DFT (r2SCAN) run on SnSeTe, sheet (remark: doubtful) finished: workfunction = 5.14 eV
PBE+D3(BJ) run on NbWS2Se2 (P3m1), -2.4% biaxial strain in the (0001) plane, other dimensions held finished: DOS within ~0.2 eV of EF = 0.456 states/eV per atom, strain energy per atom = 18.01 meV per atom, avg. in-plane stress (+ = tension) = -6.380 GPa
PET-MAD-S 1.6 (machine-learned potential) run on SrZrN2 (R-3m), -0.8% biaxial strain in the (0001) plane finished: strain energy per atom = 2.221 meV per atom, avg. in-plane stress (+ = tension) = -3.068 GPa
PBE+D3(BJ) run on ordered MoS1.5Te0.5 (P3m1), +1.5% uniaxial strain along [0001], other dimensions held finished: strain energy per atom = 0.645 meV per atom, uniaxial stress σ (positive in tension) = 0.921 GPa
DFT-PBEsol run on spinel ZnGa2O4 (Fd-3m) finished: ΔEf = -1.89 eV atom⁻¹
DFT-PBEsol run on VNbCN (R3m) finished: basal-plane resistivity scaling figure of merit (ρ0λ) = 7.752 10⁻¹⁶ Ω m², c-axis resistivity–mean free path product = 14.69 10⁻¹⁶ Ω m²
DFT-PBE run on CaSnO2S (P4/mmm), on the lattice of CaTiO2S finished: calculated smallest valence-to-conduction band gap at the same k-point = 1.202 eV
DFT-PBE run on c-BN, +2% biaxial strain in the (001) plane, other dimensions held (remark: without LO-TO splitting) finished: highest phonon wavenumber at q = 0 (without LO–TO splitting) = 986 cm-1; vs lab value: unstrained BN (zinc blende (cubic), F-43m): highest zone-centre phonon = 1056 cm⁻¹ (Raman scattering)
DFT-PBEsol run on Pb2ZrTiO6 (P4mm) finished: ΔEf = -2.46 eV atom⁻¹
AM05 run on TaWCr2P4 (Amm2) finished: ΔEf = -0.63 eV atom⁻¹
DFT-PBE run on Mg3Se2S (Imm2) finished: frequency of the lowest Γ-point optical mode (negative values denote imaginary frequencies) = 73.74 cm-1
DFT (r2SCAN) run on ordered Hf0.75Zr0.25O2 (I-42m) finished: average volume per atom = 11.1 Å3/atom